First-principles data

When Cr2 Mo1 N4 Nb1 (P3m1, trigonal) is calculated with vdW-DF2, the D(E) averaged from about 0.4 eV below to about 0.4 eV above E_F is 0.556 states/eV per atom. When Au3 Y1 (001) (Pmmn, orthorhombic) (15.3-Å-thick slab) is calculated with PET-OMAD-S (machine-learned potential), the surface energy is 1.32 J m-2. When Pb3 S1 Se3 Zn1 (Amm2, orthorhombic) is calculated with r2SCAN, the V/N is 28.0 Å³ per atom. We ran PBEsol on Bi1 Ga4 In1 (11-20) (P6/mmm, hexagonal) (9.5-Å-thick slab) and found that its surface energy is 0.45 J m-2. When substitutional Nb on the Sn site in wurtzite-stannite Cu2ZnSnS4 (site fraction 1/4) is calculated with LDA (remark: doubtful: it includes the strain energy of another functional's geometry), the substitution energy is -0.66 eV. When Sn3 Sr1 Ti1 (11-20) (P63/mmc, hexagonal) (10.4-Å-thick slab) is calculated with vdW-DF-cx (remark: doubtful: it includes the strain energy of another functional's geometry), the surface energy is 1.13 J m-2. When Pb5SnS6 (P2/m) is calculated with r2SCAN, the V/N is 26.3 Å³ per atom. We ran r²SCAN+rVV10 on Ni5 Ru1 (Pmmn, orthorhombic) and found that its D(E) averaged from about 0.4 eV below to about 0.4 eV above E_F is 0.955 states/eV per atom, its spin polarization near E_F is -49.04 % and its maximum spin magnetic moment on a single atom is 1.605 μ_B. We ran HSE06 on Pt3 Ti2 Zn2 (0001) (R-3m, rhombohedral) (6.6-Å-thick slab) (remark: doubtful: it includes the strain energy of another functional's geometry) and found that its surface energy is 0.94 J m-2. In experiments on TiCo2Al (Fm-3m), the ordered moment is 0.35 μB (for Co). We ran MVS on L21 TiCo2Al and found that its D(E) averaged from about 0.4 eV below to about 0.4 eV above E_F is 0.436 states/eV per atom, its spin polarization near E_F is 55.64 % and its maximum spin magnetic moment on a single atom is 0.763 μ_B. When substitutional Br on the N site in delta1-MoN (doped with 5.56% bromine) is calculated with optB88-vdW, the D(E) averaged from about 0.4 eV below to about 0.4 eV above E_F is 0.581 states/eV per atom. We ran PET-OMat-S (machine-learned potential) on Nb1 O8 Ti1 W2 (010) (Cmm2, orthorhombic) (10.3-Å-thick slab) and found that its surface energy is 0.72 J m-2. When substitutional Cr on the vanadium site in Hf1 O9 Sr3 V2 (P-3m1, trigonal) (site fraction 1/4) is calculated with r2SCAN, the cell parameter a is 5.555 angstrom, the length of lattice vector c is 6.810 angstrom, the doped-site bond distance d_avg, averaged over the 6 nearest neighbours is 1.962 angstrom and the atomic volume change ΔΩ/Ω_0 is 0.005 %. When Cl substituting for Se (next to 4 Zn) in CdZn3Se2Te2 (Pmm2) (1 in 8) is calculated with HSE06, the calculated largest energy gap near the Fermi level is 1.425 eV and the calculated occupied-unoccupied gap is 0.000 eV. When substitutional Ga on the Si site (next to 4 Ni and 6 V) in Ni1 Si1 V1 (P3m1, trigonal) (site fraction 1/12) is calculated with N12, the D(E) averaged from about 0.4 eV below to about 0.4 eV above E_F is 0.788 states/eV per atom, the spin polarization near E_F is -0.66 %, the total spin magnetic moment of the cell is 1.798 μ_B and the maximum spin magnetic moment on a single atom is 0.269 μ_B. When substitutional Ga on the Al site in Al3 Mg3 Zn1 (P63/m, hexagonal) (site fraction 1/12) is calculated with r²SCAN+SOC (remark: doubtful), the D(E) averaged from about 0.4 eV below to about 0.4 eV above E_F is 0.350 states/eV per atom. We ran r2SCAN on substitutional Pd on the Ir site (6-fold site) in Ir3 Ni5 Si8 (Cm, monoclinic) (site fraction 1/6) and found that its cell parameter a is 11.67 angstrom, its b lattice parameter is 6.744 angstrom, its length of lattice vector c is 5.252 angstrom, its doped-site bond distance d_avg, averaged over the 6 nearest neighbours is 2.454 angstrom and its atomic volume change ΔΩ/Ω_0 is 0.220 %. When SnMoSe3Te (P3m1) is calculated with rVV10, the D(E) averaged from about 0.4 eV below to about 0.4 eV above E_F is 0.324 states/eV per atom. We ran r2SCAN on Rh8 Sb2 Zr1 (001) (Immm, orthorhombic) (18.2-Å-thick slab) and found that its average nearest-neighbour interatomic distance is 2.655 angstrom, its separation of the film's two opposite outermost atomic planes is 16.53 angstrom and its separation of the closest pair of atoms is 2.607 angstrom. When Hf1 Zn5 Zr4 (110) (P4/mmm, tetragonal) (9.3-Å-thick slab) is calculated with r2SCAN, the D(E) averaged from about 0.2 eV below to about 0.2 eV above E_F is 0.743 states/eV per atom. When Al1 Pt5 (100) (C2/m, monoclinic) (17.2-Å-thick slab) is calculated with BEEF-vdW, the calculated bandgap is 0.00 eV. We ran r2SCAN on substitutional Sb on the Bi site in cubic K3Bi (site fraction 1/8) and found that its substitution energy is -0.16 eV. When a neutral Eu vacancy in EuAu2Ge2 (I4/mmm) (25-atom cell) is calculated with r2SCAN, the D(E) averaged from about 0.4 eV below to about 0.4 eV above E_F is 1.155 states/eV per atom, the spin polarization near E_F is 69.15 %, the total spin magnetic moment of the cell is 27.39 μ_B and the maximum spin magnetic moment on a single atom is 6.453 μ_B. When Sr5Cu3 (Fmmm) is calculated with r2SCAN, the cell parameter a is 11.51 angstrom, the b lattice parameter is 11.51 angstrom and the length of lattice vector c is 15.95 angstrom.